## Co4PdRu3 (space group No. 187)
DFT (PBEsol) results
remark: not the ground state
computed band gap: 0.00 eV

## Hf2FeN (space group R3m)
DFT (PBEsol) results
computed band gap: 0.00 eV

## MgAl10O16 (space group No. 160), +1.6% axial strain in the [1-100] direction
hybrid DFT (HSE06) results
computed band gap: 6.49 eV

## Sc2PdAuGa4 (space group No. 38)
WC results
computed band gap: 0.00 eV

## B2 cobalt monoaluminide (space group No. 221)
rSCAN results
computed band gap: 0.00 eV
expt.: band gap = 0 eV (metallic, no gap)

## N (space group P42/mnm), at 1 GPa
HSE06+D3 results
computed band gap: 8.67 eV
expt.: N2 (Pa-3): optical gap = 8.5 eV (film, 6 K, VUV absorption)

## La4PdAg3 (space group No. 25), under biaxial strain of +1.5% in the (001) plane, other dimensions fixed
HISS+SOC results
computed band gap: 0.00 eV

## C18H4I4N4S4 (space group No. 2), at p = 2 GPa
M06-HF results
computed band gap: 6.98 eV

## tetragonal dimagnesium titanate
hybrid DFT (HSE06) results
computed band gap: 5.18 eV

## ZrSiSe4 (space group No. 88)
hybrid DFT (HSE06) results
computed band gap: 0.45 eV

## Nb3Au (space group No. 129), in the Nb3Cu lattice
hybrid DFT (HSE06) results
computed band gap: 0.00 eV
expt.: unstrained Nb3Au (Pm-3n): band gap = 0 eV (a metal, no gap)

## Ag5BiO5 (space group No. 12), +1.6% isotropic strain within the (001) plane
hybrid DFT (HSE06) results
computed band gap: 0.00 eV

## Bi3SbSe2Te4 (space group No. 6), -1% isotropic strain within the (010) plane
PBEsol+D3(BJ) results
remark: doubtful: the gap is so narrow that the bands may be crossed or inverted
computed band gap: 0.12 eV

## Y4HfRh5 (space group No. 123)
hybrid DFT (HSE06) results
computed band gap: 0.00 eV

## PtV2S6 (space group No. 12), +2% strain along [010], no Poisson relaxation
HSE06+D3(BJ) results
computed band gap: 0.00 eV

## ZrAl3-type Pd3In
WC results
computed band gap: 0.00 eV